DFT results

At the PBEsol level, Rh4CoAl3 (space group P3m1, No. 156) shows a density of states within about 0.2 eV of the Fermi level of 0.662 states/eV per atom, a spin polarisation near the Fermi level of -11.37 % and a largest spin moment on one atom of 1.075 μB.
At the LAK level, GaSn4 (space group Ccce, No. 68) (remark: doubtful: it includes the strain energy of another functional's geometry) shows an energy of formation of 0.37 eV/atom.
At the LDA level, LiBiV4O12 (space group P-1, No. 2) (pressurized to 5 GPa) shows a computed band gap of 1.33 eV.
According to revTPSS, TiTaRu4 (space group F-43m, No. 216) has a computed band gap of 0.00 eV.
At the SCAN level, diamond (carbon) shows a volume of 5.6 Å³/atom. As measured, it has a volume of 5.67 Å³/atom (313 K, diffraction).
According to PBE+D4, In5AlN6 (space group Cm, No. 8) has a computed band gap of 0.22 eV.
At the PBEsol level, ordered Sn0.25Si0.75 (space group R3m, No. 160) (fixed GeSi3 cell) shows a mean distance to the nearest neighbour of 2.319 Å and a mean distance from the Sn site to its 4 nearest neighbours of 2.450 Å.
At the PBEsol level, L11 CoPt (space group R-3m) shows an energy relative to the P4/mmm structure of 55.58 meV/atom, a Poisson's ratio (Hill average) of 0.288, a longitudinal speed of sound in a polycrystal of 5.138 km/s, a transverse speed of sound in a polycrystal of 2.805 km/s and an elastic Debye temperature of 395.4 K.
At the MACE-MPA-0 (machine-learned potential) level, NbMoRuCo (space group Pmmm, No. 47) shows an energy of formation of -0.01 eV/atom.
According to PET-OMat-S (machine-learned potential), ε-titanium dihydride (space group I4/mmm, No. 139) has a lowest optical phonon at the zone centre (negative if imaginary) of 1065 cm⁻¹.
According to PBEsol, ZrTiSn2S8 (space group C2/m) (-1.2% biaxial strain in the (001) plane) has a volume of 21.7 Å³/atom.
According to PBEsol, wurtzite Si0.5Ge0.5 (space group P6_3mc, No. 186) has a lattice constant a of 3.899 Å, a lattice constant c of 6.442 Å, a density of 3.943 g/cm³ and a mean distance to the nearest neighbour of 2.393 Å.
At the GW (G0W0@PBE) level, alpha-PbO2-type titania shows a computed smallest direct gap of 4.186 eV. In experiments on TiO2 (anatase, I41/amd), the smallest direct gap is 3.98 eV (experiment quoted from earlier work).
At the r2SCAN level, Y2HfTiO7 (space group Cm, No. 8) shows a volume of 12.6 Å³/atom.
At the PBE level, CaF2-type nickel disilicide shows a volume of 13.4 Å³/atom. Experimentally, NiSi2 (Fm-3m) has a volume of 13.17 Å³/atom (diffraction).
At the r2SCAN level, zirconium mononitride (space group P6_3/mmc, No. 194) (under biaxial strain of +1.6% in the (0001) plane, other dimensions fixed) shows a density of states within about 0.2 eV of the Fermi level of 0.263 states/eV per atom, an energy relative to the unstrained cell of 11.79 meV/atom and a mean in-plane stress, positive in tension of 9.786 GPa.
According to PBEsol, InCuO (space group Cmme, No. 67) (pressurized to 6 GPa) has a computed band gap of 0.00 eV.
At the HSE06@PBE level, hafnium dioxide (space group P4_2/nmc, No. 137) ((001) biaxial strain, ε = +1.5%) shows a computed band gap of 6.32 eV. Experimentally, unstrained HfO2 (monoclinic, P21/c) has a band gap of 5.8 eV.
At the SevenNet-0 (machine-learned potential) level, MoSnS4 (space group Cmmm, No. 65) (pressurized to 2 GPa) shows a volume of 21.5 Å³/atom.
According to LDA, hafnium germanate (space group Cmmm, No. 65) ((001) biaxial strain, ε = +3%) has an energy relative to the unstrained cell of 23.49 meV/atom and a mean in-plane stress, positive in tension of 11.51 GPa.
At the revTPSS level, Mo2CoCu (space group Pmm2, No. 25) (pressurized to 8 GPa) shows a density of states at the Fermi level of 0.861 states/eV per atom and a mean Fermi velocity of 3.210 10⁵ m/s.
According to SevenNet-0 (machine-learned potential), InGa3As3Bi (space group Amm2, No. 38) (pressurized to 4 GPa) has a volume of 25.5 Å³/atom.
At the r2SCAN level, A15 Cr3Pt (starting from the Pm-3n structure) shows an energy of formation of 0.22 eV/atom.
According to r2SCAN, Sr2RuSnO6 (space group I4/m, No. 87) (remark: not the ground state) has a volume of 12.8 Å³/atom.